Computed values

LiCoPO4 (space group Pnma) by DFT (r2SCAN) → maximum local spin moment 2.710 μ_B; vs experiment: ordered moment 3.54 μB (for Co, at a low temperature, by neutron diffraction, on a single crystal)
KCrSi3O8 (space group P-1, no. 2) by DFT (r2SCAN) → net magnetic moment μ 0.23 μB per atom
LaNiGa2 (space group Cmmm, no. 65), P = 12 GPa by DFT (r2SCAN) → d_max from La to its first coordination shell 3.245 Å, ΔV/V_0 -10.07 %
CrSb2 (space group Pnnm) by DFT-PBEsol (remark: not the ground state) → volume per atom 21.3 A^3/atom; vs experiment: volume 22.59 Å³/atom (diffraction)
BaCaSn2O6 (space group Amm2, no. 38) by SevenNet-l3i5 (machine-learned potential) → volume per atom 14.2 A^3/atom
TaCuS2 (space group P63mc, no. 186), +1.5% equibiaxial strain in (0001) by DFT (LDA) → average DOS within approximately ±0.2 eV of the Fermi level 0.047 states/eV per atom
NbReS2Te2 (space group P-6m2), at 2 GPa by PBE+D3(BJ) → average DOS within approximately ±0.2 eV of the Fermi level 0.992 states/eV per atom
Ti2GeSi3 (space group C222, no. 21), uniaxial strain ε = +1.5% along [001] by DFT (r2SCAN) → E_strain 3.517 meV atom⁻¹, uniaxial stress (tension positive) 5.362 GPa
CdAuAlS4 (space group R3m, no. 160) by DFT-PBEsol → average DOS within approximately ±0.2 eV of the Fermi level 0.443 states/eV per atom
cubic perovskite BaMoO3 (space group Pm-3m, no. 221), P = 4 GPa by PET-MAD-S 1.6 (machine-learned potential) (remark: without LO-TO splitting) → highest optical phonon frequency at Γ 551 1/cm
CdHgSTe (space group Pmm2, no. 25), -1% equibiaxial strain in (001) by DFT (r2SCAN) → volume per atom 30.2 A^3/atom
Ta3VO10 (space group Pmm2, no. 25) by DFT-PBE → formation enthalpy -2.56 eV per atom
Al5PAs4 (space group R3m, no. 160), +1% equibiaxial strain in (0001) by DFT-PBEsol → lattice parameter along the a axis 4.027 Å, unit-cell parameter c 48.56 Å, density 3.400 g/cm3, mean distance to the closest neighbouring atom 2.440 Å, minimum first-shell distance around As 2.459 Å, d_max from As to its first coordination shell 2.465 Å
PtCu3 (space group Pm-3m, no. 221) by DFT-PBE → volume per atom 13.0 A^3/atom
Nb3W3PtAl (space group R3, no. 146) by revPBE → average DOS within approximately ±0.2 eV of the Fermi level 1.246 states/eV per atom
PbTiO2S (space group P4/mmm, no. 123) by DFT-PBE → lattice parameter along the a axis 3.965 Å, unit-cell parameter c 4.994 Å, density 6.749 g/cm3, mean distance to the closest neighbouring atom 2.250 Å
hexagonal chromium disilicide by DFT (r2SCAN) → wavenumber of the lowest-lying optical phonon at the Brillouin zone centre (negative if imaginary) 210.5 1/cm
InLuO3 (space group R32, no. 155) by DFT-PBEsol (remark: doubtful) → hole effective mass (harmonic mean over directions) 1.733 mₑ
PtAsF, 2D sheet, ε_yy = +3%, other strain components zero, y in-plane and ⊥ shortest lattice vector by DFT-PBEsol → calculated minimum direct band gap 2.034 eV
arsenious sulfide (space group C2/m, no. 12) by MACE-MPA-0+D3(BJ) (machine-learned potential) → volume per atom 21.8 A^3/atom; vs experiment: As2S3 (P21/c): volume 23.38 Å³/atom (diffraction)
WC-type vanadium(III) nitride (space group P-6m2, no. 187) by r²SCAN+rVV10 → density of states at the Fermi energy 0.099 states/eV per atom
Al4AsP3 (space group P-43m, no. 215) by PBE+D3(BJ) → elastic stiffness coefficient c44 61.43 GPa, Poisson's ratio (Voigt–Reuss–Hill average) 0.262, empirically estimated Vickers hardness 7.113 GPa, longitudinal acoustic velocity (polycrystalline average) 7.302 km s⁻¹, transverse sound velocity v_t of the polycrystalline aggregate 4.146 km s⁻¹, Θ_D (elastic) 498.3 K
V2Co3Cu3 (space group C2/m, no. 12), uniaxial strain ε = -4.5% along [001] by DFT (LDA) → average DOS within approximately ±0.2 eV of the Fermi level 0.635 states/eV per atom
FeCo2PdNi4 (space group P-4m2, no. 115) by MACE-MPA-0 (machine-learned potential) → B_0 195 GPa